Computed values

Calculations on cubic NbNi3 (Pm-3m) with r²SCAN yield a net magnetization of 0.21 μB per atom.
With optB88-vdW, we obtain for Fe2NiGa (F-43m) a net magnetization of 1.19 μB per atom. Experimentally, Fe2NiGa (F-43m) has a saturation moment per atom of 1.222 μB (inverse Heusler, Hg2CuTi type, SQUID magnetometry).
Calculations on FeB-type MnB (Pnma) (biaxially strained by -2% in the (100) plane) with TM yield a net magnetization of 0.95 μB per atom. Experiment gives unstrained MnB (Pnma) a saturation moment per atom of 0.96 μB (extrapolated to 0 K).
Calculations on Rb2CuF5 (P4/mmm) with MGGAC (remark: not the ground state) yield a net magnetization of 0.25 μB per atom.
With r²SCAN, we obtain for cubic VRuFe4 (F-43m) (remark: doubtful) a net magnetization of 1.62 μB per atom.
Calculations on trigonal Ge2NiF6 (P-3) with MS1 yield a net magnetization of 0.22 μB per atom.
With SOGGA, we obtain for tetragonal Fe2C (I4/mcm) a net magnetization of 1.05 μB per atom. When Fe2C (χ, C2/c) is measured, the saturation moment per atom is 1.17 μB.
Calculations on cubic MnRhPtAl (F-43m) (in the MnCoPtAl lattice) with r²SCAN+rVV10 yield a net magnetization of 1.22 μB per atom.
Calculations on tetragonal LaCo2GeP (I4mm) with PBEsol+SOC yield a net magnetization of 0.28 μB per atom.
With optB86b-vdW, we obtain for cubic Co2Si (Fm-3m) (remark: doubtful) a net magnetization of 0.10 μB per atom.
Calculations on tetragonal CrPt (P4/mmm) with DFT-LDA (remark: not the ground state; doubtful) yield a net magnetization of 0.10 μB per atom.
Calculations on orthorhombic HfRuVN3 (Imm2) (in the HfTiVN3 lattice) with r²SCAN yield a net magnetization of 0.33 μB per atom.
With r²SCAN, we obtain for rhombohedral AuCrS2 (R-3m) (biaxially strained by +1% in the (10-10) plane) a net magnetization of 0.00 μB per atom.
Calculations on orthorhombic Co3NiCu2Sn2 (Fmmm) with PBEsol+SOC yield a net magnetization of 0.15 μB per atom.
With GGA-PBEsol, we obtain for tetragonal La2Mn2O3Te2 (I4/mmm) (-2.4% (100) biaxial strain, out-of-plane dimension fixed) a net magnetization of 0.00 μB per atom.
Calculations on tetragonal NiZnAl (P42/mmc) (in the NiZnGa lattice) with SCAN yield a net magnetization of 0.00 μB per atom.